Simulation summary

crystal  symmetry  case  functional  computed band gap [eV]  experiment
germania (GeO2)  No. 182  -  HSE06@PBE  5.17  GeO2 (rutile, P42/mnm): band gap = 4.6 eV (single crystal, spectroscopic ellipsometry)
germanium carbide (GeC)  No. 51  -  r2SCAN  0.00  -
AlAsS4  Cmmm  -  PBEsol  0.00  -
Pd2Mn  No. 62  -  r2SCAN  0.00  -
SnSeO4  No. 62  -  HSE06@PBE  4.06  -
Nb2AlKO6  No. 123  -  PBE  0.00  -
Ti3MoCN3  Amm2  -3% biaxial strain in the (001) plane  r2SCAN  0.00  -
Na3Cl2Br  P-6m2  -  MS2  4.67  -